compound, space group, method, remark, highest optical phonon frequency at Γ [cm-1], experiment
wurtzite SiGe, P63mc, DFT (PBE), without LO-TO splitting, 396, "Si0.5Ge0.5 (diamond-type random alloy, Fd-3m): highest zone-centre phonon 490 cm⁻¹ (film, 300 K, Raman scattering)"